Computed values

Q: What does HSE06 give for CuLi₆F₈ (space group I4/mmm)?
A: The calculated smallest direct gap is 4.36 eV.

Q: What does r²SCAN give for Y3MgAg3In2 (space group Amm2)?
A: The elastic stiffness C11 is 80.2 GPa, the elastic stiffness C12 is 68.7 GPa, the elastic stiffness C13 is 62.2 GPa, the elastic stiffness C22 is 111 GPa, the elastic stiffness C23 is 43.5 GPa and the elastic stiffness C33 is 113 GPa.

Q: What does r2SCAN+rVV10 give for KSbI₄ (space group C2/m)?
A: The hole DOS effective mass is 1.7 mₑ, the effective density of states in the valence band at room temperature is 5.3e+19 cm^-3 and the energy separation ΔE to the next valence band is 0.28 eV.

Q: What does r2SCAN+rVV10 give for Cs2BaI2Cl2 (space group I4/mmm)?
A: The avg. Bader vol. (Cs) is 43.9 Å³, the avg. Bader vol. (Ba) is 26.3 Å³, the avg. Bader vol. (I) is 64.7 Å³ and the avg. Bader vol. (Cl) is 38.1 Å³.

Q: What does r²SCAN give for RbSb₂C₂O₄F₅ (space group P2₁2₁2₁)?
A: The minimum C–O interatomic distance is 1.22 Å, the minimum Sb–F interatomic distance is 1.96 Å and the minimum Rb–F interatomic distance is 2.82 Å.

Q: What does r²SCAN give for HfNbP₃O₁₂ (space group R3c)?
A: The B/G ratio is 2.35, the longitudinal elastic wave velocity (vl) is 6.45 km s⁻¹, the shear wave velocity is 3.36 km s⁻¹, the vm is 3.76 km s⁻¹, the Debye temperature is 457 K and the minimum lattice thermal conductivity is 1.2 W/m·K.

Task: estimate the r²SCAN result for Pd₆La₂As (space group R-3m).
Answer: Vzz(La) -1.25 ×10²¹ V/m², η of the EFG at La 0.00, La quadrupolar coupling constant CQ (absolute value) 6.25 MHz, maximum lanthanum nuclear quadrupole resonance (NQR) frequency 1.34 MHz, Vzz(As) 1.60 ×10²¹ V/m² and η of the EFG at As 0.00

Task: estimate the r2SCAN+rVV10 result for AuRb₅O₂Te (space group P4/mmm).
Answer: B/G ratio 2.20, longitudinal elastic wave velocity (vl) 2.98 km s⁻¹, shear wave velocity 1.58 km s⁻¹, vm 1.77 km s⁻¹, Debye temperature 164 K and minimum lattice thermal conductivity 0.33 W/m·K

Task: estimate the r²SCAN result for Sr5Ge2Bi (space group I4/mcm).
Answer: number of electrons per f.u. not assigned to any atom 0.34

Q: What does r2SCAN+rVV10 give for C₁₂H₈O₄ (space group P-1)?
A: The average QTAIM charge of C is 0.27 e, the average QTAIM charge of H is 0.22 e and the average QTAIM charge of O is -1.24 e.

Task: estimate the r²SCAN result for Zn₄Cu₄Y₃ (space group Immm).
Answer: small-sphere absorption in water over the 400–700 nm range 22 μm²/μm³ and small-sphere absorption in water over the 700–1350 nm range 4.0 μm²/μm³

Task: estimate the r2SCAN+rVV10 result for PdRb₂Br₄ (space group P4/mmm).
Answer: E_form -1.3 eV/atom

Q: What does r²SCAN give for Sr4RhAu (space group P4/mmm)?
A: The G is 11.4 GPa, the Young's modulus E is 30.6 GPa, the Poisson's ratio σ is 0.34, the density is 5.24 g/cc, the B is 31.2 GPa and the universal anisotropy index A^U is 5.6.

Task: estimate the r2SCAN+rVV10 result for Ba3LaInS6 (space group R-3c).
Answer: avg. Bader vol. (Ba) 26.5 Å³, avg. Bader vol. (La) 22.1 Å³, avg. Bader vol. (In) 14.8 Å³ and avg. Bader vol. (S) 30.8 Å³

Q: What does r²SCAN give for PtRh₄V (space group Cmmm)?
A: The hyperbolic bandwidth is 0.00 eV and the ⟨ε2^inter⟩ (800–2500 nm) is 99.

Measurements on C2H5CdN3O5S (P-1) find a volume of 11.24 Å³/atom (291 K, diffraction).
Task: estimate the r2SCAN+rVV10 result for C₂H₅CdN₃O₅S (space group P-1).
Answer: mean atomic volume 11 Å³ per atom

Q: What does r²SCAN give for LaAsO₃ (space group P2₁/m)?
A: The conduction-band density-of-states effective mass is 2.0 mₑ, the conduction-band effective DOS at room temperature is 6.9e+19 cm^-3, the energy of the next conduction band above the lowest one is 0.69 eV, the valence-band hole effective mass is 1.3 mₑ, the hole DOS effective mass is 2.7 mₑ and the effective density of states in the valence band at room temperature is 1.1e+20 cm^-3.

Q: What does r²SCAN give for Cu₃MgSc₄ (space group Pmmm)?
A: The E_form is -0.2 eV/atom.

Task: estimate the r²SCAN result for Pt₄Ni₃B₂ (space group C2/m).
Answer: Ni 3d PDOS per atom integrated over occupied states 8.8, nickel 3d band centre (filled states only, Fermi level at zero) -2.03 eV, Pt 5d PDOS per atom integrated over occupied states 8.9, platinum 5d band centre (filled states only, Fermi level at zero) -3.53 eV, B 2p PDOS per atom integrated over occupied states 2.6 and boron 2p band centre (filled states only, Fermi level at zero) -5.39 eV

Q: What does r2SCAN+rVV10 give for Sn₃Br₅F (space group C2/m)?
A: The F 2p PDOS per atom integrated over occupied states is 5.6 and the band center ε_2p − E_VBM of occupied F states is -4.71 eV.

Q: What does r2SCAN+rVV10 give for InSbTe₃ (space group Pnma)?
A: The conduction-band effective mass is 0.37 mₑ.

Task: estimate the r²SCAN result for GaAuV₄N₂ (space group P-6m2).
Answer: R at λ = 450 nm 50 %, R at λ = 550 nm 59 %, R at λ = 633 nm 56 % and R at λ = 650 nm 55 %

Q: What does r²SCAN give for Ni3Cu2Zn2 (space group C2/m)?
A: The intraband plasma frequency is 5.39 eV, the square root of the mean-square Fermi velocity is 4.57 ×10⁵ m/s, the electrical resistivity times electron MFP is 8.15 ×10⁻¹⁶ Ω m², the lowest Drude plasma frequency is 5.27 eV, the maximum Drude plasma frequency is 5.50 eV and the ρλ along the most favorable axis is 7.05 ×10⁻¹⁶ Ω m².

Q: What does r²SCAN give for IrRhScSi₂ (space group I-4m2)?
A: The G is 95.2 GPa, the Young's modulus E is 244 GPa, the Poisson's ratio σ is 0.28, the density is 8.49 g/cc, the B is 188 GPa and the universal anisotropy index A^U is 0.30.

Q: What does r2SCAN+rVV10 give for Y4SnBi3 (space group Pm-3m)?
A: The R at λ = 450 nm is 37 %, the R at λ = 550 nm is 34 %, the R at λ = 633 nm is 35 % and the R at λ = 650 nm is 35 %.

Task: estimate the r²SCAN result for Ba2PtAu2 (space group C2/m).
Answer: avg. Bader vol. (Ba) 27.7 Å³, avg. Bader vol. (Pt) 29.7 Å³ and avg. Bader vol. (Au) 32.2 Å³

Task: estimate the r²SCAN result for Ti₂MgCaO₆ (space group C2/c).
Answer: minimum Ti–O interatomic distance 1.78 Å, minimum Mg–O interatomic distance 1.96 Å and minimum Ca–O interatomic distance 2.40 Å

Task: estimate the r²SCAN result for Ga₃RhCa₃Ge₂ (space group P-62m).
Answer: Rh 4d PDOS per atom integrated over occupied states 8.5, rhodium 4d band centre (filled states only, Fermi level at zero) -2.04 eV, Ga 4s PDOS per atom integrated over occupied states 1.2, gallium 4s band centre (filled states only, Fermi level at zero) -6.35 eV, Ga 4p PDOS per atom integrated over occupied states 2.3 and gallium 4p band centre (filled states only, Fermi level at zero) -3.03 eV

Q: What does r2SCAN+U give for CoPtNpO6 (space group P-31c)?
A: The Vzz(Co) is 9.36 ×10²¹ V/m², the η of the EFG at Co is 0.00, the Co quadrupolar coupling constant CQ (absolute value) is 95.0 MHz, the maximum cobalt nuclear quadrupole resonance (NQR) frequency is 20.4 MHz, the Vzz(O) is 11.1 ×10²¹ V/m² and the η of the EFG at O is 0.77.

Task: estimate the r2SCAN+U+rVV10 result for MoCu₂KCl₈ (space group P-1).
Answer: avg. Bader vol. (K) 21.8 Å³, avg. Bader vol. (Cu) 13.3 Å³, avg. Bader vol. (Mo) 12.5 Å³ and avg. Bader vol. (Cl) 28.9 Å³

Task: estimate the r2SCAN shifted to the HSE06 gap result for IrCa₃O₆ (space group P2₁/c).
Answer: refractive index at 589 nm in a direction 48° from the a axis 2.64, index of refraction at 589 nm for light polarized 31° from the c-axis 2.74 and refractive index n at 34° from [010] (λ = 589 nm) 2.92

Q: What does r²SCAN give for Au10Zn6Ga (space group P-31m)?
A: The L* is 89, the a* (CIELAB colour) is -1, the b* is 4 and the CIELAB chroma C* is 4.